First-principles data

| Crystal | Space group | Case | Theory | Result | experimental value |
|---|---|---|---|---|---|
| YNbCo₂Ge₄ | Immm | - | r2SCAN | transport spin polarisation Pt (negative for minority spin) 0.0 %; lowest plasma frequency ωp along any direction 2.09 eV; largest principal plasma frequency 2.86 eV; resistivity scaling figure of merit ρ0 × λ 24.5 10⁻¹⁶ Ω m²; best-axis ρλ product 20.9 10⁻¹⁶ Ω m²; product of bulk resistivity and mean free path along the least favourable axis 36.1 10⁻¹⁶ Ω m² | - |
| SrCoSi₃ | I4mm | - | r2SCAN | formation energy per atom -0.35 eV atom⁻¹ | - |
| Tm₄IrHg₃ | Im3̄m | - | r2SCAN | formation energy per atom -0.65 eV atom⁻¹ | - |
| NaTbSiO₄ | Pnma | - | r2SCAN | εs 7.8 | - |
| RbMgSF | P6₃mc | - | HSE06 | computed direct gap Eg^dir 4.65 eV | - |
| beta-ThCl₄ | - | compare: structure | PBEsol | volume calculated with the PBEsol functional 26.74 A^3/atom; PBEsol formation energy -2.240 eV atom⁻¹ | volume = 26.98 Å³/atom (diffraction), formation enthalpy = -1186.6 kJ/mol (298.15 K) |
| GaBF4 | Pbcn | - | r²SCAN+rVV10 | energy relative to the most stable decomposition products 29 meV per atom | - |
| ScSn₃SbTe₃ | Pm3̄m | - | r²SCAN+rVV10 | formation energy per atom -0.42 eV atom⁻¹ | - |
| CaPtBi | F4̄3m | - | r²SCAN+rVV10 | average volume per atom 25.3 A^3/atom | - |
| Sn2TeSe | Pmn21 | - | r²SCAN+rVV10 | average volume per atom 29.9 A^3/atom | - |
| Ba₄AlSi₃ | Cm | - | r2SCAN | largest atomic magnetic moment 0.04 μB; magnetization 0.01 T; magnitude of the spin polarization at the Fermi level 2 % | - |
| AgCa2LaS4 | Cmmm | - | r2SCAN | ε_inf 5.62; lowest optical phonon frequency 23 cm⁻¹; frequency of the highest optical mode at the Γ point (LO–TO splitting included) 316 cm⁻¹; silver vibration frequency with the remaining atoms frozen 33 cm⁻¹ | - |